| Formula | Symmetry | Case | Method | Remark | Result | experiment |
|---|---|---|---|---|---|---|
| Pt7Te2 | R32 | (10-14) surface | r2SCAN+D4 | - | surface energy per unit area 0.73 J m⁻² | - |
| orthorhombic Mg₂PN₃ | Cmc2₁, No. 36 | - | r2SCAN | - | ρ_calc 3.12 g cm⁻³; signed distance to the hull of all other phases (positive above) -244 meV/atom; cohesive energy Ec 4.65 eV per atom | - |
| rhombohedral Au₂TaTi₂N₂ | R-3m, No. 166 | - | r2SCAN | - | atomic volume 13.2 Å³ per atom | - |
| triclinic TcSi₂₄O₄₇ | P1, No. 1 | - | r2SCAN | - | atomic volume 12.8 Å³ per atom | - |
| triclinic SnLa₆Te₇ | P-1, No. 2 | - | r2SCAN+rVV10 | - | atomic volume 39.3 Å³ per atom | - |
| monoclinic V₇BeAg₈F₄₈ | C2/m, No. 12 | - | HSE06 | - | calculated band gap 0.00 eV | - |
| hexagonal Ba₂Ge₅Si₃O₁₈ | P-6, No. 174 | - | an estimate of Ce³⁺'s light (r2SCAN+U ΔSCF and a learned potential's force constants, scaled to measurement) | - | estimated photon energy of 5d → 4f emission from trivalent cerium 3.35 eV | - |
| orthorhombic Hf₃Sc₂Ge₄ | Pnma, No. 62 | - | r2SCAN | - | G-modulus 63 GPa; Young's modulus 159 GPa | - |
| cubic ordered Ba₀.₂₅Sr₀.₇₅O | Pm-3m, No. 221 | - | r2SCAN | - | bulk modulus 88 GPa | - |
| triclinic SbB₃S₆ | P-1, No. 2 | - | r2SCAN+rVV10 | - | ρ_calc 2.47 g cm⁻³; signed distance to the hull of all other phases (positive above) 7 meV/atom; cohesive energy Ec 4.43 eV per atom | - |
| orthorhombic Hg₅Pd₅Mg₂Te₂ | Cmcm, No. 63 | - | r2SCAN | with spin-orbit coupling | signed distance to the hull of all other phases (positive above) 51 meV/atom | - |
| cubic Bi₄In₃Rh₃ | Im-3m, No. 229 | - | r2SCAN+rVV10 | - | total magnetic moment per atom 0.00 μ_B/atom | - |
| cubic Mg₄N₂S | Fd-3m, No. 227 | - | r2SCAN+rVV10 | - | ρ_calc 2.55 g cm⁻³; signed distance to the hull of all other phases (positive above) 5 meV/atom; cohesive energy Ec 4.01 eV per atom | - |
| LiBi4S7 | Cm | - | r2SCAN+rVV10 | - | ρ_calc 6.20 g cm⁻³; signed distance to the hull of all other phases (positive above) 73 meV/atom; cohesive energy Ec 3.28 eV per atom; N(EF) 0.37 per eV per atom | - |
| cubic Ga₃CoMo₂ | P4₁32, No. 213 | - | r2SCAN | - | ρ_calc 9.37 g cm⁻³; signed distance to the hull of all other phases (positive above) 81 meV/atom; cohesive energy Ec 4.20 eV per atom; N(EF) 0.52 per eV per atom | - |
| hexagonal Mo₂BeN₄ | P6₃/mmc, No. 194 | - | r2SCAN | - | ρ_calc 5.97 g cm⁻³; signed distance to the hull of all other phases (positive above) 344 meV/atom; cohesive energy Ec 5.25 eV per atom; N(EF) 0.51 per eV per atom | - |
| cubic AlCsO₂ | Fd-3m, No. 227 | - | r2SCAN | - | atomic volume 16.8 Å³ per atom | volume = 16.60 Å³/atom (diffraction) |
| hexagonal Hf₃MgN₄ | P6₃/mmc, No. 194 | (10-10) facet | r2SCAN | - | surface energy per unit area 1.96 J m⁻² | - |
| tetragonal TaTi₃FeO₁₀ | P4₂nm, No. 102 | - | r2SCAN+U | - | enthalpy of formation -3.00 eV per atom | - |
| HgSnBi2 | Pmmn | (010) surface | r2SCAN+rVV10 | - | surface energy per unit area 0.50 J m⁻² | - |
| Ti21N23 | P4/mmm | - | r2SCAN | - | atomic volume 9.7 Å³ per atom | - |
| hexagonal Ni₂GeAs | P-6m2, No. 187 | - | r2SCAN | - | G-modulus 57 GPa; Young's modulus 153 GPa | - |
| orthorhombic SnMg₃₁Te₂₄S₈ | Cmm2, No. 35 | - | HSEsol | - | enthalpy of formation -1.09 eV per atom | - |
| orthorhombic TaHfAlO₆ | Pbcn, No. 60 | - | r2SCAN | - | ρ_calc 8.24 g cm⁻³; signed distance to the hull of all other phases (positive above) 33 meV/atom; cohesive energy Ec 7.26 eV per atom | - |
| orthorhombic ZrAgRbSeS₂ | Cmcm, No. 63 | (152) facet | r2SCAN+rVV10 | - | surface energy per unit area 0.49 J m⁻² | - |
| hexagonal Ni₃Th₃Pr₄ | P6₃mc, No. 186 | - | r2SCAN | - | enthalpy of formation -0.20 eV per atom | - |
| monoclinic Au₁₅GdSe₁₆ | P2/m, No. 10 | - | r2SCAN+rVV10 | - | enthalpy of formation -0.20 eV per atom | - |
| MgSc2Se4 | P6122 | - | r2SCAN | - | enthalpy of formation -1.77 eV per atom | - |
| Th2N2Te | P-3m1 | - | HSE06 | - | enthalpy of formation -1.90 eV per atom | - |
| ZrGe2Si | Cmcm | - | r2SCAN | - | bulk modulus 114 GPa | - |
| hexagonal Ta₂C | P6₃mc, No. 186 | temperature: 1600 | PET-MAD corrected by r2SCAN | - | maximum minus minimum axial CTE (300–1600 K, MD with a DFT-corrected MLIP) 2.7 ppm/K | - |
| cubic InAuTh | F-43m, No. 216 | (100) facet | r2SCAN | - | vacuum work function 3.73 eV | - |